Experiment gives unstrained Ba2MnS3 (orthorhombic Pnma) an ordered moment of 3.38 μB (single crystal, for Mn, 4 K, single-crystal neutron diffraction).
Q: What does DFT (PBE) give for Ba2MnS3 (P-6) (on the lattice of Ba2CuS3)?
A: The largest local magnetic moment (spin contribution) is 4.118 μ_B.

Task: estimate the DFT (r2SCAN) result for AgInMn$_2$O$_6$ (C2/c).
Answer: largest local magnetic moment (spin contribution) 3.620 μ_B

Experimentally, unstrained CoCl2 (rhombohedral, R-3m) has an ordered moment of 3.1 μB (for Co, neutron diffraction).
Q: What does hybrid DFT (HSE06) give for CoCl2 (P-3m1) (on the lattice of CoBr2)?
A: The largest local magnetic moment (spin contribution) is 2.696 μ_B.

As measured, unstrained FeF2 (rutile, P42/mnm) has an ordered moment of 3.93 μB (single crystal, for Fe, high-energy nonresonant magnetic x-ray diffraction).
Task: estimate the WC result for rutile FeF$_2$ (P4$_2$/mnm) ((001)-plane biaxial strain: +1%).
Answer: largest local magnetic moment (spin contribution) 3.766 μ_B

Task: estimate the DFT (r2SCAN) result for V$_3$InO$_6$ (R3) (FM state).
Answer: largest local magnetic moment (spin contribution) 1.308 μ_B

Task: estimate the hybrid DFT (HSE06) result for scacchite (MnCl2) (R-3m) (remark: not the ground state).
Answer: largest local magnetic moment (spin contribution) 4.493 μ_B

Task: estimate the PBE+U result for CsVF$_4$ (Pmmn).
Answer: largest local magnetic moment (spin contribution) 1.890 μ_B

Q: What does DFT (PBE) give for V6Fe4Al2B (Fd-3m)?
A: The largest local magnetic moment (spin contribution) is 0.000 μ_B.

Experiment gives CrN (phase not stated) at ambient pressure an ordered moment of 2.36 μB (for Cr, 4.2 K, low-temperature distorted phase, neutron diffraction).
Task: estimate the DFT (r2SCAN) result for CrN (I4/mmm) (under 2.5 GPa pressure).
Answer: largest local magnetic moment (spin contribution) 2.308 μ_B

Q: What does RPBE give for MnHgSSe (P3m1) (under 2 GPa pressure)?
A: The largest local magnetic moment (spin contribution) is 4.165 μ_B.

Q: What does DFT (r2SCAN) give for Na$_3$CoB$_3$O$_7$ (P$\bar{1}$)?
A: The largest local magnetic moment (spin contribution) is 2.670 μ_B.

Experiment gives CaCu3Ti4O12 (Im-3) an ordered moment of 1 μB (perovskite-like, powder, for Cu, neutron diffraction).
Q: What does DFT (PBE) give for CaCu$_3$Ti$_4$O$_{12}$ (Im$\bar{3}$)?
A: The largest local magnetic moment (spin contribution) is 0.558 μ_B.

Measurements on CdCr2S4 (normal cubic spinel, Fd-3m) find an ordered moment of 3 μB (single crystal, for Cr, 2 K, SQUID magnetometry).
Q: What does vdW-DF-cx give for CdCr$_2$S$_4$ thiospinel (collinear AFM, moments changing sign from one (001) plane to the next)?
A: The largest local magnetic moment (spin contribution) is 2.740 μ_B and the energy difference ΔE relative to the ferromagnetically initialised solution is 48.92 meV per Cr atom.

Task: estimate the PBE+U result for Hg2Fe2OF6 (Fd-3m).
Answer: largest local magnetic moment (spin contribution) 3.840 μ_B

Q: What does DFT (r2SCAN) give for Cs$_2$SrCo$_2$F$_8$ (R$\bar{3}$m)?
A: The largest local magnetic moment (spin contribution) is 2.700 μ_B.

Q: What does PBE+U give for Gd2TlP2 (Cmc21)?
A: The largest local magnetic moment (spin contribution) is 7.060 μ_B.

Task: estimate the DFT (PBEsol) result for Ti2NbVO8 (Cm) (-1% biaxial strain in the (001) plane).
Answer: largest local magnetic moment (spin contribution) 1.306 μ_B, E$_{strained}$ − E$_{unstrained}$ 2.843 meV per atom and average of the two in-plane principal stresses (tension taken as positive) -3.406 GPa

Q: What does DFT (r2SCAN) give for MnGaSe$_2$I (P2/m)?
A: The largest local magnetic moment (spin contribution) is 4.368 μ_B.

Q: What does DFT (r2SCAN) give for CoZn$_4$O$_5$ (P3m1)?
A: The largest local magnetic moment (spin contribution) is 2.650 μ_B.

Q: What does DFT (r2SCAN) give for CoTl$_2$O$_4$ (Cmcm)?
A: The largest local magnetic moment (spin contribution) is 2.660 μ_B.

Q: What does DFT (r2SCAN) give for Zn2CrGaO5 (P63/mmc)?
A: The largest local magnetic moment (spin contribution) is 2.990 μ_B.

Q: What does revPBE give for Cd4MnSe5 (R3m) (at 2 GPa)?
A: The largest local magnetic moment (spin contribution) is 4.697 μ_B.

Task: estimate the HSE06@PBE result for BaSrLaRuO6 (R3).
Answer: largest local magnetic moment (spin contribution) 2.007 μ_B

Q: What does BLYP give for NbReS$_4$ (P$\bar{3}$m1) (remark: doubtful: the smearing may have much effect on the result)?
A: The largest local magnetic moment (spin contribution) is 0.001 μ_B.

Task: estimate the hybrid DFT (HSE06) result for Ni-diopside (CaNiSi$_2$O$_6$).
Answer: largest local magnetic moment (spin contribution) 1.755 μ_B

Task: estimate the r²SCAN+rVV10 result for a two-dimensional (2D) nanosheet of VOCl (under an in-plane biaxial strain of +1%).
Answer: largest local magnetic moment (spin contribution) 1.877 μ_B

Task: estimate the PBE+U result for EuGaBi$_4$ (Pnma).
Answer: largest local magnetic moment (spin contribution) 6.760 μ_B

Q: What does DFT (r2SCAN) give for CoTiF6 (Fm-3m) (-4.5% biaxial strain in the (001) plane) (remark: not the ground state)?
A: The largest local magnetic moment (spin contribution) is 2.546 μ_B and the average of the two in-plane principal stresses (tension taken as positive) is -15.55 GPa.

Task: estimate the RPBE result for SrMn$_2$SbBi (P3m1).
Answer: largest local magnetic moment (spin contribution) 3.551 μ_B

Q: What does WC give for a sheet of MnI2 (remark: not the ground state)?
A: The largest local magnetic moment (spin contribution) is 4.448 μ_B.

Q: What does PBE+U give for SrMnSiO$_4$ (P2$_1$2$_1$2$_1$)?
A: The largest local magnetic moment (spin contribution) is 4.600 μ_B.

Task: estimate the hybrid DFT (HSE06) result for CuScCr2Se6 (R3) (on the lattice of CuAlCr2Se6).
Answer: largest local magnetic moment (spin contribution) 3.100 μ_B